DFT results

PET-OMAD-S (machine-learned potential) predicts that the Ta-Pt compound TaPt (No. 129) (remark: without LO-TO splitting) has a top zone-centre optical mode of 185 1/cm.

r2SCAN gives HgSn4S5 (mercury tin sulfide) (No. 166) (remark: doubtful: differences from other cells or methods may come from unequal k-meshes, smearings or other settings; without LO-TO splitting) a top zone-centre optical mode of 224 1/cm.

HSE06 gives Cd2HgZnSe3S (No. 25) (+1.2% (001) biaxial strain) (remark: without LO-TO splitting) a top zone-centre optical mode of 264 1/cm.

r2SCAN gives BaNa2SnS2Se2 (No. 5) (remark: without LO-TO splitting) a top zone-centre optical mode of 341 1/cm.

PBEsol gives BiGaF6 (R-3) (+0.5% biaxial strain in the (11-20) plane) (remark: without LO-TO splitting) a top zone-centre optical mode of 573 1/cm.

rVV10 gives SnCdSe2 (tin cadmium selenide) (No. 186) (cell parameters taken from SnZnSe2) (remark: without LO-TO splitting) a top zone-centre optical mode of 211 1/cm.

PBEsol predicts that SnPb3CGe3 (No. 156) (remark: without LO-TO splitting) has a top zone-centre optical mode of 443 1/cm.

PET-OMAD-S (machine-learned potential) predicts that YIrAl4Si2 (yttrium iridium aluminum silicide) (No. 123) (remark: without LO-TO splitting) has a top zone-centre optical mode of 478 1/cm.

rVV10 predicts that Zr2TiSe3Te3 (P3m1) (remark: without LO-TO splitting) has a top zone-centre optical mode of 245 1/cm.

As measured, MgNb2O6 (Pbcn) has a highest zone-centre phonon of 906.8 cm⁻¹ (powder, doped, Raman). PBEsol predicts that magnesium niobate (MgNb2O6) (No. 12) (cell parameters taken from MgV2O6) (remark: without LO-TO splitting) has a top zone-centre optical mode of 935 1/cm.

EAM (force field) gives D03 Cu3Al (uniaxial strain ε = +2% along [001]) (remark: without LO-TO splitting) a top zone-centre optical mode of 268 1/cm.

PBEsol+D3 predicts that Mg2CuAlSe4 (magnesium copper aluminum selenide) (No. 121) (remark: without LO-TO splitting) has a top zone-centre optical mode of 361 1/cm.